DFT results

Within DFT (LDA), Sn4Se5Te3 (Pm) is found to have a density of states N(E) averaged over approximately EF ± 0.4 eV of 0.347 states/eV per atom.
tetragonal barium yttrium copper oxide (Ba2YCu3O8) (P4/mmm, tetragonal) was studied in DFT-PBEsol, where its density of states N(E) averaged over approximately EF ± 0.4 eV equals 0.519 states/eV per atom.
hexagonal hafnium rhodium germanide (HfRhGe) (P-62m, hexagonal) (under 6 GPa pressure) was studied in DFT-PBEsol, where its density of states N(E) averaged over approximately EF ± 0.2 eV equals 0.631 states/eV per atom.
Within DFT-PBE, trigonal SnSiGe2 (P3m1, trigonal) (biaxially strained by +1.6% in the (0001) plane) is found to have a calculated electronic band gap of 0.0 eV.
Within DFT-r2SCAN, trigonal KFeSe2O8 (P321, trigonal) is found to have a maximum spin magnetic moment on a single atom of 4.170 μ_B.
rhombohedral scandium aluminate (R3c, rhombohedral) was studied in DFT-PBEsol (remark: doubtful), where its conduction-band effective mass equals 6.12 m_e.
Within PET-OMat-S (machine-learned potential), trigonal hafnium titanium tungsten nitride (HfTi2W3N6) (P3m1, trigonal) is found to have a lowest zone-centre optic mode frequency (negative when imaginary) of 65.49 1/cm.
cubic intermetallic LiRhIn2 (Fm-3m, cubic) was studied in DFT-PBE, where its density of states N(E) averaged over approximately EF ± 0.2 eV equals 0.385 states/eV per atom, its average Fermi velocity equals 8.761 10⁵ m/s, its GH equals 37.20 GPa, its aggregate Young's modulus Y (VRH) equals 98.05 GPa, its second-order elastic constant C11 equals 112.2 GPa and its second-order elastic constant C12 equals 78.63 GPa.
Within PET-OMat-S+D3(BJ) (machine-learned potential), rhombohedral gallium aluminum arsenide (GaAl4As5) (R3m, rhombohedral) is found to have a K0 of 72 GPa.
trigonal platinum molybdenum telluride (PtMoTe4) (P-3m1, trigonal) was studied in rev-vdW-DF2 (remark: doubtful), where its density of states N(E) averaged over approximately EF ± 0.2 eV equals 0.534 states/eV per atom.
In experiments on InN (F-43m), the highest zone-centre phonon is 457 cm⁻¹ (film, Raman scattering). Within DFT-r2SCAN, B1 indium nitride (remark: doubtful; without LO-TO splitting) is found to have a maximum zone-center phonon frequency (no LO-TO splitting) of 288 1/cm.
tetragonal lanthanum silver tantalum oxide (LaAgTa2O7) (I-4m2, tetragonal) (under uniaxial strain of -1% in the [110] direction) was studied in PET-OMat-S (machine-learned potential), where its volume per atom equals 15 Å³ per atom.
Within PBE+U, orthorhombic cesium sodium chromium oxide (CsNaCrO3) (Cmcm, orthorhombic) is found to have a maximum spin magnetic moment on a single atom of 2.140 μ_B.
As measured, Sn (I41/amd) has a volume of 27.06 Å³/atom (298 K, diffraction). Within PET-OMat-S (machine-learned potential), R8 tin (R-3, rhombohedral) is found to have a volume per atom of 32 Å³ per atom.
As measured, TiYO3 (Pnma) has a volume of 11.55 Å³/atom (293 K, diffraction). Within SevenNet-0 (machine-learned potential), trigonal titanium yttrium oxide (TiYO3) (P3m1, trigonal) (remark: doubtful: it relaxed to a cell whose proportions differ from the given one's by over 8%) is found to have a volume per atom of 13 Å³ per atom.
rhombohedral GeAl2Te4 (R-3m, rhombohedral) was studied in DFT (LDA) (remark: without LO-TO splitting), where its maximum zone-center phonon frequency (no LO-TO splitting) equals 286 1/cm.